Computed values

triclinic In4Co3FeTi8 in P1, at 4 gigapascals / HSE06 / calculated E_gap 0.00 eV
ilmenite-type lithium niobate in R-3, +2.25% [1-100] uniaxial strain / RS-DDH / calculated E_gap 6.08 eV; vs experiment: unstrained LiNbO3 (R3c): band gap 4.09 eV (UV absorption edge)